DFT results

Formula; Symmetry; Case; Functional; Remark; Calculated band-gap energy [eV]; experiment
6H-ZnS; P63mc; +1.5% uniaxial strain along [11-20]; DFT-HSE06; -; 3.28; unstrained ZnS (6H, P63mc): band gap = 3.84 eV
BaAg2GeSe4; I-42m; on the lattice of BaAg2SiSe4; r2SCAN+rVV10; -; 0.40; unstrained BaAg2GeSe4 (I222): band gap = 1.57 eV (298 K, diffuse reflectance)
Sr2Pt4Si3; I-4m2; -; DFT-HSE06; -; 0.00; -
Sc3Al2N5; I-4m2; -; DFT-HSE06; -; 3.22; -
Y2Co5P2; P4/mmm; -; DFT-r2SCAN; -; 0.00; -
Ag2Au6GeSb; C2; -; OFR2; -; 0.00; -
Ti2O; P42/mnm; -; DFT-HSE06; -; 0.00; -
Sr2TiRuO6; I4/mmm; -; DFT-r2SCAN; -; 0.00; -
Ba2In2O5; Ima2; +1% uniaxial strain along [010]; DFT-HSE06; -; 2.20; Ba2In2O5 (Ima2): optical gap = 2.94 eV (at an unstated temperature, by diffuse reflectance spectroscopy, on a polycrystal)
Na2LiAsSe4; I-4; -; DD-r2SCANH; -; 2.43; -
Nb2MoAl12; Cm; +1% uniaxial strain along [010], other dimensions held; DFT-PBEsol; -; 0.00; -
La2Rh2PdSn3; Amm2; -; DFT-r2SCAN; -; 0.00; -
Mg2Al2S3Te2; P-3m1; -; DFT (LDA); -; 2.14; -
CdCoSe2; P-4m2; -; DFT (LDA); not the ground state; 0.00; -
Al5AsSb4; I-4; -; DFT-r2SCAN; -; 1.53; -
GeSc2Se2Te2; R-3m; -; HSE12s; -; 0.00; -
Mg5RhAg; P4/mmm; -; r2SCAN+SOC; -; 0.00; -
C18H10F2N2Se4; P-1; -; HSE06+D3(BJ); doubtful: the k-mesh, or the interpolation on it, may be too coarse; 0.00; -
CdHgSeTe; R3m; -; DFT-HSE06; -; 0.18; -
LaAu2Si2; P4/nmm; -; PBEsol+SOC; -; 0.00; -
TiZnMg2; P4/mmm; -; DFT-HSE06; -; 0.00; -
La2YCu3O6; C2/m; -; DFT-PBEsol; -; 2.42; -
Ba2ZrPbO6; C2/m; -; DFT-PBEsol; -; 2.30; -
MgMnF6; Fm-3m; spins parallel; HSE12; -; 5.58; -
SmAuO2; R-3m; -; DFT-r2SCAN; -; 0.00; -
NbCu7; Fm-3m; -; AM05; -; 0.00; -
Mg3TeSe2; Immm; -; DD-RSH-CAM; -; 1.62; -
Na3TaF8; C2/c; -2% biaxial strain in the (100) plane; DFT-HSE06; -; 7.18; -
InAl3N2P2; Cmm2; on the lattice of InAl3N2As2; HSEsol; -; 0.00; -
NbAg3; P4/nmm; -1% uniaxial strain along [001]; DFT-HSE06; -; 0.00; -
TlRbSn2O3; R-3m; on the lattice of CsRbSn2O3; DD-PBE0; -; 1.45; -
U2Rh2Sn; P4/mbm; +1.5% biaxial strain in the (001) plane; DFT-r2SCAN; -; 0.00; unstrained U2Rh2Sn (P4/mbm): band gap = 0 eV (metallic, no gap)